Computed values

Compound	Symmetry	System	expt.	Theory	Remark	Result
NbTaLiNaO6	R3, no. 146	-	-	PBEsol	-	bulk modulus K 117 GPa
InZn2Sc3O8	Cm, no. 8	neutral Sc vacancy defect (Vac(Sc)) (site 1 of 3), 28 atoms/cell	-	r²SCAN	-	total spin magnetic moment of the cell 3 Bohr magnetons; maximum local spin moment 0.238 Bohr magnetons
CaSr2O3	P-3m1, no. 164	F on the O site (F(O)) (next to 3 Ca and 3 Sr), -2.4% equibiaxial strain in (0001) ∥ cubic {111}, replacing 1 in every 12	-	PBEsol	doubtful	total spin magnetic moment of the cell 0.438 Bohr magnetons; maximum local spin moment 0.011 Bohr magnetons
NiFe2CrTi4	R3m, no. 160	-	-	PBE	-	lattice constant a 4.227 angstrom; lattice parameter c 20.57 angstrom
Al4SeS3	P3m1, no. 156	-	-	HSE06	-	calculated maximum bandgap in the neighbourhood of the Fermi energy 2.030 eV; calculated E_LUMO − E_HOMO 2.030 eV
thortveitite-type indium disilicate(110)	-	film thickness 15.7 Å	-	HSE06@PBE	-	calculated minimum vertical band gap 4.070 eV
NbVO4(100)	I-4m2, no. 119	film thickness 3.9 Å	-	PBEsol	-	surface energy σ 0.64 J m-2
TaSi4C5	R3m, no. 160	B on the C site (B(C)) (site 5 of 5), B doping level: 5%	-	GFN1-xTB (tight binding)	-	DOS within ~0.4 eV of EF 0.348 states/eV per atom
B3 silver(I) bromide	-	-	AgBr (Fm-3m): volume = 24.07 Å³/atom (diffraction)	LDA	-	average volume per atom 27.5 Å^3/atom
tetragonal AGS(110)	-	film thickness 6.0 Å	-	LDA	-	CBM depth below vacuum 4.37 eV
Pd2GeSi	Pmn21	(100) surface, 6.9 Å film	-	rev-vdW-DF2	doubtful: it includes the strain energy of another functional's geometry	surface energy σ 1.42 J m-2
CuCo2Ta(11-20)	P3m1, no. 156	film thickness 4.0 Å	-	EAM (force field)	-	surface energy σ 2.04 J m-2
W2TaC3	P-6m2, no. 187	-	-	r²SCAN	-	DOS within ~0.2 eV of EF 0.329 states/eV per atom
Ga5NP3As(100)	Imm2, no. 44	film thickness 7.5 Å	-	LDA	-	IP 5.15 eV
Sc4YN5	Immm, no. 71	-	-	PBE	-	lattice constant a 3.248 angstrom; length of lattice vector b 4.616 angstrom; lattice parameter c 16.27 angstrom; D_calc 4.612 g/cm3; mean nearest-neighbour distance 2.260 angstrom; average nearest-neighbor distance around Sc (CN = 6) 2.290 angstrom
Zn4CdS5	R3m, no. 160	-	-	PBE	-	CBM effective mass 0.17 m_e
VHfO4	Cmmm, no. 65	-	-	PBE	-	DOS within ~0.2 eV of EF 0.500 states/eV per atom; DOS spin polarization near EF 100 %; maximum local spin moment 1.028 Bohr magnetons
NiAu	R-3m	(10-10) surface, 5.7 Å film	-	PBE	-	work function Φ 5.06 eV
In3AlSbAs3	R3m, no. 160	-	-	PBEsol	-	E_form -0.18 eV atom⁻¹
Al2Sc3N5	I4/mmm, no. 139	O on the N site (O(N)) (next to 4 Al and 2 Sc), O doping level: 10%	-	PBEsol	-	lattice constant a 3.082 angstrom; lattice parameter c 21.48 angstrom; mean dopant–neighbour distance over the 6 closest atoms 2.183 angstrom; relative change in volume per atom -0.056 %
GeSiO4(010)	P21212, no. 18	film thickness 4.7 Å	-	PBEsol	-	CBM depth below vacuum 4.01 eV
Cr3Si-type PtNb3	-	neutral Nb vacancy defect (Vac(Nb)), 32-atom host supercell, Nb-rich regime	-	SevenNet-0 (machine-learned potential)	-	formation enthalpy 2.12 eV
PtLi2Sb(110)	F-43m, no. 216	film thickness 4.5 Å	-	SevenNet-l3i5 (machine-learned potential)	-	surface energy σ 0.46 J m-2
LuLa3O6	R-3, no. 148	-	-	MACE-MPA-0 (machine-learned potential)	-	E_form -3.68 eV atom⁻¹